First-principles data

In2AlGaO6 (Cm), +1.5% biaxial strain in the (100) plane; PBEsol; volume: 11.5 Å³/atom
W₃MoO₁₂ (P4, no. 75), -2.4% isotropic strain within the (100) plane; PBEsol; volume: 13.0 Å³/atom
MnFeCo₃Ni₃ (P4mm, no. 99), +0.75% isotropic strain within the (001) plane; MEAM (force field); volume: 11.3 Å³/atom
beta-GeBr₄, P = 1 GPa; MACE-MPA-0+D3(BJ) (machine-learned potential); volume: 32.4 Å³/atom; vs measured: GeBr4 (P21/c) at ambient pressure: volume = 34.68 Å³/atom (93 K, diffraction)
ScAlN₂ (P4/mmm, no. 123), -2% isotropic strain within the (001) plane; PBE; volume: 9.9 Å³/atom
Sn2S3Se (P3m1), at 4 GPa; r2SCAN+D3(BJ); volume: 21.5 Å³/atom
YMoSi (P4/nmm, no. 129); RPBE; volume: 19.8 Å³/atom
InGaAlSb₃ (P3m1, no. 156); BLYP; volume: 34.6 Å³/atom
Ni₂Pd (P3̄m1, no. 164); EAM (force field); volume: 12.5 Å³/atom
SiGe (R3̄m, no. 166), -1% isotropic strain within the (0001) plane; GFN1-xTB (tight binding); volume: 22.9 Å³/atom
Rb₃TiF₆ (I4/mmm, no. 139); PET-OMat-S (machine-learned potential); volume: 21.2 Å³/atom
ZrFeC₄ (I4/mmm, no. 139); PBE; volume: 9.0 Å³/atom
SnZn3O4 (P3m1); PET-OMat-S (machine-learned potential); volume: 13.9 Å³/atom
TaTiW2 (Pmmm); r²SCAN; volume: 16.5 Å³/atom
Co2Ir (I4/mmm); SCAN; volume: 11.7 Å³/atom
MgO2 (I41/amd); RPBE; volume: 13.4 Å³/atom
wurtzite AlP (P63mc); PBEsol; volume: 20.5 Å³/atom
Zr₂TiNbC₂Si₂ (Pmm2, no. 25); PBEsol; volume: 15.0 Å³/atom
W₂MoO₉ (Cmmm, no. 65); r²SCAN; volume: 14.9 Å³/atom
YLuTa₂O₈ (C2, no. 5), +2.4% isotropic strain within the (001) plane; PBE; volume: 12.7 Å³/atom
Sn₃SeTe₂ (P3̄m1, no. 164), P = 1 GPa; PBE; volume: 30.2 Å³/atom
MgC₆ (P6/mmm, no. 191); PET-OMat-S (machine-learned potential); volume: 17.6 Å³/atom
La2YAl3O9 (Cmmm), +1.2% biaxial strain in the (001) plane; PBE; volume: 11.0 Å³/atom
Sc₆CoTe₂ (P6̄2m, no. 189); SevenNet-l3i5 (machine-learned potential); volume: 21.7 Å³/atom
CsFeTe₂ (C2/c, no. 15); PET-OMat-S (machine-learned potential); volume: 39.3 Å³/atom
Mo2GaC MAX phase (P63/mmc), -2.4% biaxial strain in the (0001) plane; r²SCAN; volume: 13.0 Å³/atom
CdHgTe2 (P3m1); PW91; volume: 37.1 Å³/atom
KCdI₃ (Pm3̄m, no. 221); PBEsol; volume: 40.4 Å³/atom
V2Mo2Se3Te5 (P3m1); rev-vdW-DF2; volume: 23.2 Å³/atom
Ge2InSbTe5 (P3m1), -3% uniaxial strain along [1-100]; rev-vdW-DF2; volume: 30.8 Å³/atom
Fe₂Pt₂PdNi (Cm, no. 8), uniaxially strained by +1.2% along [100]; EAM (force field); volume: 12.9 Å³/atom
B₃N₂As (P3m1, no. 156); r²SCAN; volume: 8.3 Å³/atom